| Compound | Symmetry | Case | experimental value | Functional | Remark | Result |
|---|---|---|---|---|---|---|
| Ti-Pt compound TiPt₅ | - | (100) thin film, thickness: approx. 10 Å | - | r²SCAN | - | electronic DOS in a window of about ±0.2 eV centered on the Fermi energy 0.740 states/eV per atom |
| Zr6AlGa2N3 | C2/m | - | - | GGA-PBEsol | - | electronic DOS in a window of about ±0.4 eV centered on the Fermi energy 0.375 states/eV per atom; VRH shear modulus G 84.20 GPa; E_Hill 212.9 GPa; maximum zone-centre vibrational frequency of the computational cell 529.1 cm-1; ΔE_mix vs. R-3m Zr₂GaN and R-3m Zr₂AlN 3.704 meV atom⁻¹; Poisson's ratio (Hill) 0.264 |
| ZnTiNb₂O₈ (zinc titanium niobium oxide) | P2 | neutral vacant O site (Va_O) (site 2 of 4), 24-atom simulation cell | - | AM05 | - | cell spin magnetic moment 2.001 μ_B; maximum local spin moment 0.560 μ_B |
| K2MgSnTe4 | I-42m | (100) surface, 8.6 Å film | - | HSE | - | γ_surf 0.2 J m-2 |
| Ag2GeSSe2 | Cmc21 | Si substituting for Ge, 1 in 6 | - | LDA | doubtful: it includes the strain energy of another functional's geometry | ΔE_sub -0.7 eV |
| TaMn₂Si (tantalum manganese silicide) | Fm-3m | Zn on the Si site (Zn_Si), 1/8 substitution | - | GGA-PBEsol | - | electronic DOS in a window of about ±0.4 eV centered on the Fermi energy 0.824 states/eV per atom; spin polarisation in the vicinity of the Fermi level -51.42 %; cell spin magnetic moment 9.681 μ_B; maximum local spin moment 0.730 μ_B |
| Bi3Se3O | P63/m | H substituting for O, 1 in 4 | - | GGA-PBEsol | doubtful | electronic DOS in a window of about ±0.4 eV centered on the Fermi energy 0.387 states/eV per atom |
| SrAg₂Te₂ (strontium silver telluride) | P-3m1 | (10-11) surface plane, 10.6 Å thick film | - | N12 | - | electron affinity 3.0 eV |
| Y-Ir-In compound Y₂IrIn | P4/mmm | (110) surface plane, 12.1 Å thick film | - | optB88-vdW | - | work function 3.1 eV |
| (001)-oriented scheelite-type EuMoO₄ surface | - | 8.6 Å thick film | - | r²SCAN | - | γ_surf 0.6 J m-2 |
| Y3Sc4N7 | Immm | neutral Y vacancy (site 2 of 2), 28-atom cell | - | HSE | doubtful: the moment doesn't fit the electron count, so bands are partly filled on this k-mesh | computed maximum bandgap in the neighbourhood of the Fermi energy 0.876 eV; computed energy of the lowest unoccupied state relative to the highest occupied state 0.000 eV; cell spin magnetic moment 0.500 μ_B; maximum local spin moment 0.238 μ_B |
| (110)-oriented Li₂SiO₃ surface | Cmc2₁ | 9.3 Å thick film | - | r²SCAN | - | electron affinity 1.0 eV |
| Mg₃Zn₄S₂Se₅ | R3m | neutral vacant Mg site (Va_Mg) (next to 1 S and 3 Se), 42-atom simulation cell | - | SOGGA11 | doubtful: the moment doesn't fit the electron count, so bands are partly filled on this k-mesh | computed maximum bandgap in the neighbourhood of the Fermi energy 1.794 eV; computed energy of the lowest unoccupied state relative to the highest occupied state 0.000 eV |
| hexagonal ZrO | P-62m | H substituting for O, 1 in 18 | - | MACE-MPA-0 (machine-learned potential) | - | ΔE_sub 3.4 eV |
| CsTl2NbTe4 | I-42m | (001) surface, 9.0 Å film | - | LDA | doubtful: it includes the strain energy of another functional's geometry | γ_surf 0.2 J m-2 |
| Au2AsPO8 | C2 | - | - | PBEsol+D3(BJ) | - | reciprocal of the direction-averaged inverse hole effective mass 2.546 m₀ |
| Y-Ni-Cu-Zn compound YNiCuZn | R3m | - | - | HSE | doubtful: it includes the strain energy of another functional's geometry | formation enthalpy -0.3 eV per atom |
| YBr₃ (yttrium bromide) | R-3 | - | - | r2SCAN+D3(BJ) | - | average volume per atom 35 Å3/atom |
| AsSe₂ | C2 | - | - | HSE06+D3 | - | avg. interlayer spacing 5.121 Å |
| PtAuGa2 | P-3m1 | Ag substituting for Au, 1 in 9 | - | GGA-PBEsol | - | ΔE_sub 0.5 eV |
| wolframite-type MgMoO₄ | - | - | - | r²SCAN | - | average electron effective mass 1.81 m₀ |
| ordered In₀.₂₅Ga₀.₇₅Te₀.₂₅Se₀.₇₅ | Cm | isolated sheet, layer number N = 1 | - | HISS | doubtful | ionisation energy 6.1 eV |
| LaIrCoP₂ (lanthanum iridium cobalt phosphide) | I-4m2 | neutral Ir-on-La antisite defect (Ir_La), 25-atom simulation cell | - | HSE | - | electronic DOS in a window of about ±0.4 eV centered on the Fermi energy 0.319 states/eV per atom |
| Hf2ZrIrN | Cmcm | Pb substituting for Ir, 1 in 6 | - | PET-OMAD-S (machine-learned potential) | - | ΔE_sub 2.0 eV |
| LaAuS2 | Pmma | (001) surface, 17.3 Å film | - | GGA-PBEsol | - | electron affinity 4.1 eV |
| HfTiMoSi6 | P2 | neutral Mo-on-Hf antisite, 36-atom cell | - | GGA-PBEsol | - | electronic DOS in a window of about ±0.4 eV centered on the Fermi energy 0.307 states/eV per atom |
| Ag2CdGeSeTe3 | Ama2 | - | - | MS1 | - | computed band gap 0.0 eV |
| hexagonal K₃Bi | P6₃/mmc | - | - | HSE | - | computed maximum bandgap in the neighbourhood of the Fermi energy 0.480 eV; computed energy of the lowest unoccupied state relative to the highest occupied state 0.480 eV |
| ordered In₀.₆Al₀.₄P | C2 | - | In0.6Al0.4P (alloy, P63mc): band gap 2.23 eV (nanostructure, 300 K, photoluminescence) | HSE | - | computed band gap 2.4 eV |
| La-Y-Pd compound LaY₂Pd₉ | P4/mmm | neutral vacant Pd site (Va_Pd) (site 1 of 4), 24 atoms per supercell, pure elements as reference | - | r2SCAN+D3(BJ) | - | formation energy 1.4 eV |
| Mg-Y-Pd compound MgYPd₂ | P4/mmm | (110) surface plane, 9.5 Å thick film | - | GGA-PBEsol | - | electronic DOS in a window of about ±0.2 eV centered on the Fermi energy 0.423 states/eV per atom |
| Pb₂Bi₂S₅ (lead bismuth sulfide) | P-3m1 | isolated sheet, layer number N = 1 | - | r2SCAN+rVV10 | - | mean nearest-neighbor separation 2.852 Å; height difference Δz between the highest and lowest atoms 13.56 Å; lattice parameter a 4.082 Å |